At the MACE-MPA-0 (machine-learned potential) level, Sn₄PbGe₃ (tin lead germanide) [Pm] (+0.75% shear strain between [010] and [001]) shows an energy relative to the unstrained cell of 0.047 meV/atom and a shear stress of 0.065 GPa.

At the HSE06@PBE level, InB₅N₆ [R32] shows a theoretical band gap of 4.5 eV.

According to DFT (PBE), Hf3ZrO8 [I-42m] (+3% biaxial strain in the (100) plane) has a volume of 12 Å³/atom.

According to MACE-MPA-0 (machine-learned potential), the La-Mn-Mg compound LaMnMg₂ [P4/mmm] has a volume of 23 Å³/atom.

At the DFT (PBE) level, Sr₂TiSnO₆ (strontium titanium tin oxide) [Fm-3m] (+1% uniaxial strain along [110]) shows a theoretical band gap of 3.1 eV.

At the PET-OMat-S (machine-learned potential) level, YSc₂N₃ (yttrium scandium nitride) [P-3m1] shows an energy of formation of -1.9 eV/atom.

According to PBE+D3(BJ), SnReS₃Se [P3m1] has a density of states within about 0.2 eV of the Fermi level of 0.492 states/eV per atom.

At the GFN1-xTB (tight binding) level, 3R-tungsten disulfide (-1.2% biaxial strain in the (0001) plane) shows a hole mass (harmonic mean over directions) of 0.649 m_e, an energy relative to the unstrained cell of 3.750 meV/atom and a mean in-plane stress, positive in tension of -3.028 GPa. When WS2 (single-layer 2H, P63/mmc) is measured, the hole mass is 0.45 m_e (monolayer, doped, 85 K, ARPES).

According to PET-OMat-S (machine-learned potential), MgZnF4 [P-421m] (+2% biaxial strain in the (001) plane) has a volume of 12 Å³/atom.

At the MACE-MPA-0 (machine-learned potential) level, the Mn-Fe-Pt-Ni compound MnFe₂Pt₃Ni₆ [Pmm2] shows a volume of 13 Å³/atom.

According to DFT (PBE), ordered Zn₀.₅Cd₀.₅WO₄ [P2] (-1.6% uniaxial strain along [100]) has an energy relative to the unstrained cell of 1.332 meV/atom and a uniaxial stress, positive in tension of -1.979 GPa.

According to rSCAN, Fe₃Co₃Ga₂C (iron cobalt gallium carbide) [P4mm] (at 1.5 GPa) has a net moment of 1.2 μB/atom.